First-principles data

Ti4NbRu5 (space group P4/m), (101) surface, 11.2 Å film; r2SCAN+rVV10; average DOS within approximately ±0.2 eV of the Fermi level: 0.617 states/eV per atom
NaSc3HgSb4 (space group P-43m); vdW-DF-C09 (remark: doubtful: it includes the strain energy of another functional's geometry); ΔE_f: -0.25 eV/atom
Ga2TeSe, sheet; DFT-LDA (remark: doubtful); electron affinity: 3.85 eV
WVO4 (space group Cmmm), (100) slab, 6.6-Å-thick slab; DFT (PBEsol) (remark: not the ground state); work function φ: 4.58 eV
Si2CGe (space group P3m1), As_C (site 2 of 2), 1 in every 8 substituted; r2SCAN meta-GGA; unit-cell parameter a: 3.563 angstrom; c-axis length: 11.73 angstrom; average distance from the dopant site to its 4 nearest neighbors: 2.418 angstrom; change in cell volume per atom: 5.550 %
KNaI2 (space group R-3m), (11-20) surface, 7.1 Å film; DFT-LDA; electron affinity: 1.73 eV
KO4Cl, (001) film, thickness ~7 Å, Se replacing the outermost O atoms; DFT (PBE); electron affinity: 4.58 eV
Cd2Zn2S3Te (space group P3m1); PET-OMAD-S+D3(BJ) (machine-learned potential); ΔE_f: -0.56 eV/atom
Al2Cu (space group P-3m1), neutral V_Al, +2% biaxial strain in the (0001) plane (cubic {111}), 27-atom supercell; DFT (PBE) (remark: doubtful); average DOS within approximately ±0.4 eV of the Fermi level: 0.359 states/eV per atom
Ge, neutral H_i, supercell of 32 atoms; DFT (PBE) (remark: doubtful); average DOS within approximately ±0.4 eV of the Fermi level: 0.120 states/eV per atom
ZnTe, (10-10) film, around 7 Å in thickness; HSE06 hybrid DFT; electron affinity: 3.02 eV
Ti4C3N (space group R-3m), Cl substituting for N, 1 in 4; DFT-LDA (remark: doubtful: it includes the strain energy of another functional's geometry); energy of substitution: 3.86 eV
TiSeS (space group P-3m1); PBE+D3(BJ); average DOS within approximately ±0.4 eV of the Fermi level: 0.285 states/eV per atom
MoCr2Si6 (space group C222); DFT-LDA; calculated E_LUMO − E_HOMO: 0.189 eV
MoSeTe (space group Pm), sheet, 2 layers; optB88-vdW (remark: doubtful); work function φ: 4.57 eV
TaNbO5 (space group Pmm2), neutral H_i, vs. pure elements, 28 atoms/cell; PET-OMat-S (machine-learned potential); defect formation enthalpy ΔH_f: 2.62 eV
InS (space group R3m), sheet, 2 layers; LAK; calculated smallest direct gap: 2.120 eV; vs observed: bulk InS (orthorhombic, Pnnm): smallest direct gap = 2.58 eV (single crystal, 10 K, optical absorption)
Ta3CN2 (space group Amm2), (010) slab, 4.6-Å-thick slab; DFT (PBE); average DOS within approximately ±0.2 eV of the Fermi level: 1.019 states/eV per atom
NbSiC2 (space group P3m1), P substituting for C (next to 3 Si), 1 in 16; MACE-MPA-0 (machine-learned potential); energy of substitution: 0.25 eV
Rh2O3(II)-type In2O3; rSCAN; calculated E_gap: 1.55 eV; vs observed: In2O3 (cubic, Ia-3): band gap = 2.8 eV
Cd5S4Se (space group R3m), neutral S_i, supercell of 30 atoms; AM05; calculated maximum gap around the Fermi energy: 0.407 eV; calculated E_LUMO − E_HOMO: 0.407 eV
2H-GaP; WC; calculated E_gap: 1.21 eV; vs observed: GaP (P63mc): band gap = 2.19 eV (nanostructure, film, 10 K, photoluminescence excitation)
HfZrTi2Si8 (space group Cm); DFT (PBEsol); average DOS within approximately ±0.4 eV of the Fermi level: 0.271 states/eV per atom; mixing energy relative to HfTiSi4 and ZrTiSi4 in the Amm2 structure: 0.120 meV atom⁻¹
TiNbW2Al12 (space group Fmmm), Hg substituting for Al (next to 8 Al, 1 Nb, 1 Ti and 2 W), 1 in 24; r2SCAN+SOC (remark: doubtful: the average over energy may be far from the value at the Fermi level itself, and can even change the other way); average DOS within approximately ±0.4 eV of the Fermi level: 0.250 states/eV per atom
HfC, (001) film, thickness ~12 Å, Nb replacing the outermost Hf atoms; DFT (PBEsol); average distance from each atom to its closest neighbor: 2.177 angstrom; thickness between the outermost atoms: 9.092 angstrom; nearest-neighbor distance between a substituted site and the rest of the film: 2.031 angstrom
TiCo6Si3Ge3 (space group P3m1); DFT (PBE); calculated E_gap: 0.00 eV
BaCuCoAs2 (space group I-4m2), (100) slab, 8.3-Å-thick slab; DFT (PBE); net magnetic moment μ: 0.16 μ_B/atom
wurtzite ZnSe, (10-10) slab, 3.4-Å-thick slab; DFT (PBEsol); ionisation energy: 5.72 eV; vs observed: ZnSe (phase not stated): ionisation energy = 6.82 eV (photothreshold)
2H-Si, neutral H_i, supercell of 36 atoms; r2SCAN meta-GGA; largest host-atom relaxation distance: 0.424 angstrom
CuZr2 (space group C2/m), (110) slab, 9.0-Å-thick slab; r2SCAN+D3(BJ)-ATM; work function φ: 3.30 eV
KZnBi (space group P4/nmm); PBEsol+D3 (remark: doubtful: it includes the strain energy of another functional's geometry); ΔE_f: -0.24 eV/atom
Li (space group Im-3m), (110) surface, 12.1 Å film; DFT (PBEsol); average DOS within approximately ±0.2 eV of the Fermi level: 0.515 states/eV per atom